DFT results

[PBE] cubic perovskite magnesium metastannate: bulk elastic modulus = 154 GPa
[PBE+D3(BJ)] CdHgZnSe3 [P3m1]: V/N = 27.6 Å3/atom
[Stillinger-Weber (force field)] Hg4TeSeS2 [Cm]: V/N = 27.8 Å3/atom
[PBE+D3(BJ)] indium monotelluride [C2/m], lattice fixed to that of InSe: average distance from each atom to its closest neighbor = 2.774 Å, average Te-site bond length (3 nearest neighbors) = 2.839 Å
[PW91] Rh3MnB2C2 [P-6m2], +1.2% uniaxial deformation along [0001]: density of states within about 0.2 eV of the Fermi energy = 0.292 states/eV per atom
[SevenNet-l3i5 (machine-learned potential)] MoV2TiN4 [P-3m1], 9% unlike-species pairs, P-3m1 ordering: ΔEf = -1.03 eV atom⁻¹
[PBEsol] lanthanum aluminate [Imma]: ΔEf = -3.45 eV atom⁻¹; vs expt.: LaAlO3 (perovskite, R-3c): formation enthalpy = -1801.6 kJ/mol (298 K)
[PET-OMAD-S (machine-learned potential)] TiSiC2 [P3m1], 25% unlike-species pairs, P3m1 ordering: V/N = 11.6 Å3/atom
[PBE+D4+U] cubic cesium silver indium chloride: calculated lowest direct bandgap = 1.042 eV
[GLLB-SC] In2GaSe3, sheet: conduction-band effective mass = 0.20 m0
[r2SCAN+rVV10] GeCr2SiTe6 [R3], shear strain of +2.25% between the [1-100] and [11-20] directions: calculated band gap = 0.46 eV
[PBEsol] Ni3Pd2CoFe2 [C2/m]: unit cell dimension a = 8.860 Å, b-axis length = 5.139 Å, lattice parameter c = 5.072 Å, crystallographic density Dx = 9.802 g/cm3, average distance from each atom to its closest neighbor = 2.536 Å, conventional-cell β = 124.8 °
[MACE-MPA-0 (machine-learned potential)] Zn2SnMgO4 [P3m1]: frequency of the lowest Γ-point optical mode (negative values denote imaginary frequencies) = 33.80 cm^-1
[PBE] InSc3N4 [C2/m], biaxially strained by -3% in the (001) plane: hole effective mass (harmonic mean over directions) = 0.620 m0, ΔE vs. the undeformed cell = 29.02 meV per atom, ⟨σ∥⟩ (tension positive) = -13.63 GPa
[PBE] half-Heusler NiZrGe [F-43m]: calculated lowest direct bandgap = 1.023 eV
[PET-OMat-S (machine-learned potential)] B2 CoAl [Pm-3m]: bulk elastic modulus = 176 GPa; vs expt.: bulk modulus = 162 GPa
[PBEsol] BaFe2HfO6 [P4/mmm], on the lattice of BaAl2HfO6: average distance from each atom to its closest neighbor = 1.999 Å, average Fe-site bond length (6 nearest neighbors) = 1.881 Å
[PBEsol] Pd4GeSi [Pmn21], lattice fixed to that of Ni4GeSi: average distance from each atom to its closest neighbor = 2.309 Å, average Pd-site bond length (13 nearest neighbors) = 2.558 Å
[PBE] β-Mn2V2O7 [C2/m], +2.4% uniaxial strain along [010]: largest atomic spin magnetic moment = 4.136 Bohr magnetons, ΔE vs. the undeformed cell = 1.754 meV per atom, axial stress under uniaxial loading (tensile positive) = 1.947 GPa; vs expt.: unstrained Mn2V2O7 (alpha, triclinic, P-1): ordered moment = 5.19 μB (single crystal, for Mn, 4 K, single-crystal neutron diffraction refinement)
[BLYP] ZrFe2BaO6 [P4/mmm]: net magnetic moment μ = 0.51 μB per atom
[PBEsol] NbTaC2 [P-6m2], at p = 20 GPa: V/N = 12.1 Å3/atom
[PBEsol] W6AlSiC4 [P-6m2], +1% uniaxial strain along [1-100]: calculated band gap = 0.00 eV
[r2SCAN] GaAlN2 [P3m1], at p = 3 GPa: V/N = 10.8 Å3/atom
[Stillinger-Weber (force field)] Zn3HgS3Te [Cm]: bulk elastic modulus = 86 GPa